First-principles data

Co2NiGeSi2 [P4/mmm] by MACE-MPA-0 (machine-learned potential) -> volume per atom 11.3 Å3/atom
PdSiSe [Pca21, No. 29] by r2SCAN -> volume per atom 17.9 Å3/atom
Ta3V7FeAl [P3m1] by SOGGA -> volume per atom 14.1 Å3/atom
W2LaSiGeC [P4mm, No. 99] by PET-OMat-S (machine-learned potential) -> volume per atom 16.9 Å3/atom
NiLi2Br5 [Cm, No. 8] by PBEsol -> volume per atom 24.5 Å3/atom
Zn2SnGeO6 [R3] by r2SCAN -> volume per atom 10.4 Å3/atom
WN [P63/mmc] by AM05 -> volume per atom 10.0 Å3/atom [observed: WN (P-6m2): volume = 10.23 Å³/atom (diffraction)]
InGaB2P4 [C2], C2 order by PET-OMat-S (machine-learned potential) -> volume per atom 17.0 Å3/atom
Zr6NiSe2 [P-62m] by optPBE-vdW -> volume per atom 19.8 Å3/atom
WTiS2Se2 [P-3m1, No. 164] by rVV10 -> volume per atom 20.2 Å3/atom
GaS (gallium monosulfide) [R-3m, No. 166] by r²SCAN+D3(BJ) -> volume per atom 21.5 Å3/atom [observed: GaS (P63/mmc): volume = 21.57 Å³/atom (diffraction)]
IrHfSr2O6 [C2/m, No. 12], under 10 GPa pressure by SevenNet-0 (machine-learned potential) -> volume per atom 12.6 Å3/atom
CdGaInO4 [R3m, No. 160] by MACE-MPA-0 (machine-learned potential) -> volume per atom 13.3 Å3/atom
CS2 (carbon bisulfide) [Cmce, No. 64], under 0.5 GPa pressure by r²SCAN+D3(BJ) -> volume per atom 24.2 Å3/atom
Co2Ru2NbZr [Imm2, No. 44] by r2SCAN -> volume per atom 14.4 Å3/atom
ZrTi2MoZn2 [Cmmm] by MACE-MPA-0 (machine-learned potential) -> volume per atom 16.8 Å3/atom
chalcopyrite-type zinc tin diphosphide, (001) in-plane biaxial strain of -2% by HSE06 -> volume per atom 22.3 Å3/atom
VSe2 (vanadium(IV) selenide) [P-3m1, No. 164], FM by rev-vdW-DF2 -> volume per atom 19.6 Å3/atom
Si2HCl5 [P21/c, No. 14] by r²SCAN+D3(BJ) -> volume per atom 26.1 Å3/atom
Zn2AgHf [Fm-3m, No. 225] by MACE-MPA-0 (machine-learned potential) -> volume per atom 16.8 Å3/atom
AuHg2InS4 [Pmn21] by MACE-MPA-0+D3(BJ) (machine-learned potential) -> volume per atom 24.9 Å3/atom
TiBi2FeO6 [R-3], +3% biaxial strain in the (0001) plane by r2SCAN -> volume per atom 13.0 Å3/atom
AlNbHf2 [Cmcm, No. 63], -3% axial strain in the [001] direction by HSE06 -> volume per atom 19.2 Å3/atom
C6H9N3S2 [P21, No. 4] by r²SCAN+rVV10+SOC -> volume per atom 11.5 Å3/atom